Simulation summary

r²SCAN gives ScTiN2 (space group R-3m) a cell volume per atom of 10.3 Å³ per atom.
r2SCAN+rVV10 predicts that HgReO3 (space group I4mm) has a formation energy per atom of -1.32 eV atom⁻¹.
r²SCAN predicts that the (11-20) surface of Fe2Pd3CuAl6 (space group P-3m1) has a workfunction of 4.78 eV.
G₀W₀@r2SCAN predicts that LaIrO3 (space group Pnma) has a calculated direct–fundamental quasiparticle gap difference (G₀W₀, electron–hole interaction neglected) of 0.00 eV.
r2SCAN+U predicts that RbLiFe2O4 (space group P1) has a magnetization M of 0.00 μB per atom.
r²SCAN predicts that LaCoGe (space group P4/nmm) has a mass density of 7.08 g/cm³, an atomisation energy per atom of 4.78 eV atom⁻¹ and a DOS at the Fermi level of 0.435 per eV per atom.
Experimentally, Nb3Al (Pm-3n) has a formation enthalpy of -77 kJ/mol (powder, 298 K, Knudsen effusion vapour pressure). r²SCAN gives A15 triniobium aluminide (space group Pm-3n) a formation energy per atom of -0.22 eV atom⁻¹.
r2SCAN+U gives FeSc2AlO6 (space group P-6m2) a magnetization M of 0.00 μB per atom.
Measurements on FeCr2O4 (Fd-3m) find a volume of 10.50 Å³/atom (diffraction). r2SCAN+U+rVV10 gives tetragonal spinel iron chromite a cell volume per atom of 10.5 Å³ per atom.
r2SCAN+rVV10 predicts that PbSnPo2 (space group R-3m) has a rigidity modulus of 27 GPa and a Young's modulus E of 67 GPa.
HSE06 gives Li9Fe6V(PO4)8 (space group Pm) a calculated energy band gap of 2.12 eV.
r²SCAN gives the (100) surface of ScIrTe (space group F-43m) an E_surf of 1.30 J/m².
HSE06 predicts that ScZrPS6 (space group C2/c) has a calculated minimum direct band gap of 2.48 eV.
r²SCAN predicts that W2GeSi3 (space group Pmma) has a cell volume per atom of 13.8 Å³ per atom.
Experimentally, NbO2 (I41/a) has a volume of 11.72 Å³/atom (diffraction). HSE06 gives alpha-niobium dioxide (space group I41/a) a cell volume per atom of 11.6 Å³ per atom.
r²SCAN predicts that ZrSi4 (space group Cmcm) has a mass density of 3.69 g/cm³, a decomposition energy (negative if stable) of 175 meV per atom and a DOS at the Fermi level of 0.22 per eV per atom.
r2SCAN+rVV10 gives CuAu2GeP2 (space group Cmmm) a magnetization M of 0.00 μB per atom.
r²SCAN predicts that Ga2TaO5 (space group P1) has a cell volume per atom of 11.8 Å³ per atom.
r²SCAN gives V3W5Cu2 (space group P21/m) (remark: the magnetic order is undecided) a magnetization M of 0.04 μB per atom.
PBEsol gives Y4Fe3CoB4 (space group P-42m) a calculated energy band gap of 0.00 eV.
r2SCAN+rVV10 gives C3Sb4 (space group P-43m) a mass density of 6.91 g/cm³, a decomposition energy (negative if stable) of 990 meV per atom, an atomisation energy per atom of 3.91 eV atom⁻¹ and a DOS at the Fermi level of 0.07 per eV per atom.
r2SCAN+U gives NiTiSiO5 (space group P21/c) a mass density of 3.86 g/cm³ and a decomposition energy (negative if stable) of 82 meV per atom.
r2SCAN+rVV10 predicts that BiMo2O6 (space group C2/c) has a mass density of 7.31 g/cm³, an atomisation energy per atom of 5.47 eV atom⁻¹ and a DOS at the Fermi level of 0.316 per eV per atom.
r²SCAN predicts that BaMn2Sb2 (space group I4/mmm) has a formation energy per atom of -0.75 eV atom⁻¹.